Computed values

At the PBE+D3(BJ) level, cubic ZnS (-0.5% uniaxial strain parallel to [111]) shows an atomic volume of 19 Å³ per atom. Measurements on unstrained ZnS (F-43m) find a volume of 20.51 Å³/atom (diffraction).